rev-vdW-DF2 predicts that a S atom occupying a Br lattice site (S_Br) in indium(I) bromide (InBr) in Cmcm, #63 (1/12 substitution) has a calculated width of the largest electronic gap close to E_F of 0.615 eV and a calculated E_LUMO − E_HOMO of 0.000 eV. In the lab, undoped InBr (Cmcm) shows a band gap of 2.13 eV (single crystal, 2 K, wavelength-modulated absorption).
HSE06@PBE gives a neutral Si vacancy (V_Si) (site 4 of 5) in ordered Ge0.375Si0.625 in P3m1, #156 (32-atom host supercell) a calculated width of the largest electronic gap close to E_F of 0.780 eV and a calculated E_LUMO − E_HOMO of 0.780 eV.
DFT-LDA predicts that ordered Mg0.8Zn0.2O(010) in Immm, #71 (t_film = 6.3 Å) (remark: doubtful: it includes the strain energy of another functional's geometry) has a surface formation energy of 1.32 J m⁻².
DFT-LDA predicts that a N atom occupying an O lattice site (N_O) (site 3 of 3) in tantalum pentoxide (Ta2O5) in Cmmm, #65 (10% N substitution) has a total spin moment per cell of 1 Bohr magnetons.
DFT (PBEsol) gives vacancy-ordered double perovskite cesium hexachlorotungstate(IV) in Fm-3m, #225 a cell length a of 10.14 Å. In experiments on it, a = 10.245 Å (293 K, diffraction).
RPBE gives zinc-blende boron antimonide(110) (t_film = 5.5 Å) a surface formation energy of 1.07 J m⁻².
DFT (r2SCAN) gives NaCl-type tin selenide(001) (t_film = 15.0 Å) an ionization energy of 4.01 eV. Experiment gives SnSe (orthorhombic (GeS-type, Pnma)) an ionisation energy of 4.92 eV ((100) face, XPS secondary cut-off).
HSE06@PBE gives ordered Sn0.5Ge0.5Te(010) in Cm, #8 (t_film = 8.6 Å) a calculated minimum direct band gap of 1.194 eV.
DFT (r2SCAN) predicts that rock-salt niobium carbide(001) (t_film = 11.2 Å) has a density of states within about 0.2 eV of the Fermi energy of 0.348 states/eV per atom.
DFT (r2SCAN) predicts that a Na atom occupying a Sr lattice site (Na_Sr) in Sr2HfRuO6 in I4/m, #87 (1/6 substitution) (remark: doubtful: it includes the strain energy of another functional's geometry) has a substitution energy of 3.02 eV.
PBE+D3(BJ) gives a neutral native Mo interstitial (Mo_i) in ordered MoS1.5Se0.5 in P-3m1, #164 (36-atom host supercell) a greatest distance moved by any host atom of 1.494 Å.
DFT (PBE) predicts that NiAs-type PtSb(11-20) in P6_3/mmc, #194 (t_film = 8.5 Å) has a nearest-neighbor distance averaged over all atoms of 2.691 Å, a distance between the top and bottom atomic planes of the slab of 6.398 Å and a smallest interatomic separation of 2.644 Å.